PBEsol+SOC gives a substitutional Ni impurity at the Al site in α-AlAgO<sub>2</sub> (14.3% Ni doping) a theoretical widest gap near the Fermi level of 0.621 eV and a theoretical gap between filled and empty levels of 0.000 eV. In experiments on undoped AlAgO2 (R-3m), the optical gap is 3.6 eV (powder, diffuse reflectance).

r2SCAN+D3(BJ)-ATM gives a neutral Sb antisite on the Ga site (site 4 of 4) in ordered Ga<sub>0.8</sub>Al<sub>0.2</sub>P<sub>0.2</sub>Sb<sub>0.8</sub> (#44) (periodic cell with 30 atoms) a theoretical widest gap near the Fermi level of 0.383 eV and a theoretical gap between filled and empty levels of 0.383 eV.